{"formula": "calcium hydride bromide", "sg": "P63/mmc, No. 194", "case": "on the lattice of CaHI", "xc": "SCAN", "calculated smallest direct gap [eV]": 4.312}
{"formula": "AlB3P4", "sg": "P-43m, No. 215", "xc": "PBE0", "calculated smallest direct gap [eV]": 2.589}
{"formula": "YTaBr7F", "sg": "P1", "xc": "SevenNet-l3i5+D3(BJ) (machine-learned potential)", "bulk modulus [GPa]": 12}
{"formula": "VNbC2", "sg": "Fd-3m, No. 227", "xc": "r2SCAN meta-GGA", "density of states within about 0.4 eV of the Fermi level [states/eV per atom]": 0.429, "energy relative to the R-3m order [meV/atom]": 0.434}
{"formula": "TiGeSi2O8", "sg": "P3m1, No. 156", "xc": "DFT (PBEsol)", "volume [Å³/atom]": 20}
{"formula": "RuNbN2", "sg": "Pmm2, No. 25", "xc": "PET-OMAD-S (machine-learned potential)", "formation energy [eV/atom]": -0.4}
{"formula": "ordered Si0.5Sn0.5", "sg": "Fm-3m, No. 225", "xc": "r2SCAN meta-GGA", "density of states within about 0.2 eV of the Fermi level [states/eV per atom]": 0.520, "mean Fermi velocity [10⁵ m/s]": 12.99}
{"formula": "Au2GeS3", "sg": "Imm2", "xc": "r2SCAN meta-GGA", "remark": "doubtful: it relaxed to a cell whose proportions differ from the given one's by over 8%", "volume [Å³/atom]": 23}
{"formula": "PbSiN2", "sg": "P3m1, No. 156", "xc": "HSE06 hybrid DFT", "calculated band gap [eV]": 1.4}
{"formula": "NiAg7", "sg": "Cmmm, No. 65", "xc": "PET-OMat-S (machine-learned potential)", "remark": "without LO-TO splitting", "highest zone-center phonon frequency [cm-1]": 185}
{"formula": "HfZrTa2Si4", "sg": "Pmmm, No. 47", "xc": "DFT (PBE)", "remark": "doubtful: it includes the strain energy of another functional's geometry", "formation energy [eV/atom]": -0.4}
{"formula": "K2Zn6O7", "sg": "P42/mnm", "xc": "MACE-MPA-0 (machine-learned potential)", "remark": "without LO-TO splitting", "highest zone-center phonon frequency [cm-1]": 668}
{"formula": "zirconium disulphide", "case": "two-dimensional structure, +2% biaxial strain in its plane", "xc": "DFT (PBEsol)", "lowest optical phonon at the zone centre (negative if imaginary) [cm⁻¹]": 153.1}
{"formula": "gadolinium oxytelluride", "sg": "I4/mmm, No. 139", "xc": "r2SCAN meta-GGA", "net magnetic moment [μB/atom]": 2.8}
{"formula": "2H-copper(I) gallium oxide", "xc": "GW (G0W0@PBE)", "calculated smallest direct gap [eV]": 2.724, "measured": "CuGaO2 (Pna21): band gap = 1.47 eV (powder, diffuse reflectance absorption edge)"}
{"formula": "double perovskite Cs2CuBiCl6", "xc": "DFT (PBE)", "calculated band gap [eV]": 0.9}
{"formula": "ordered In0.5Ga0.5N", "sg": "P3m1, No. 156", "case": "-1.5% biaxial strain in the (0001) plane", "xc": "GW (G0W0@PBE)", "calculated band gap [eV]": 1.1, "measured": "In0.5Ga0.5N (alloy, wurtzite, P63mc): band gap = 1.75 eV (film, 295 K, optical absorption)"}
{"formula": "Ni2Al", "sg": "P-3m1", "case": "+1.5% uniaxial strain along [11-20]", "xc": "r2SCAN meta-GGA", "density of states within about 0.2 eV of the Fermi level [states/eV per atom]": 0.546, "energy relative to the unstrained cell [meV/atom]": 0.195, "uniaxial stress, positive in tension [GPa]": 0.362}
{"formula": "ordered Hf0.5Zr0.5O2", "sg": "P-4m2, No. 115", "case": "+1.6% uniaxial strain along [110], other dimensions held", "xc": "DFT (PBE)", "energy relative to the unstrained cell [meV/atom]": 3.714, "uniaxial stress, positive in tension [GPa]": 6.920}
{"formula": "ordered Ba0.5Ca0.5F2", "sg": "P4/mmm, No. 123", "case": "+1% biaxial strain in the (001) plane", "xc": "r2SCAN meta-GGA", "lattice constant a [Å]": 4.114, "lattice constant c [Å]": 5.920, "density [g/cm³]": 4.200, "mean distance to the nearest neighbour [Å]": 2.477, "shortest distance from F to its first shell of neighbours [Å]": 2.447, "longest distance from F to its first shell of neighbours [Å]": 2.909}
{"formula": "La2TiAlS6", "sg": "P4/mmm, No. 123", "xc": "DFT (PBEsol)", "density of states at the Fermi level [states/eV per atom]": 0.432}
{"formula": "TaNbC2", "sg": "P-6", "xc": "r2SCAN+rVV10", "density of states within about 0.4 eV of the Fermi level [states/eV per atom]": 0.452}
{"formula": "TaPtGe", "sg": "P4/nmm, No. 129", "xc": "DFT (PBE)", "formation energy [eV/atom]": -0.3}
{"formula": "Zr2MnB10", "sg": "Pbam", "xc": "DFT (PBE)", "formation energy [eV/atom]": -0.3}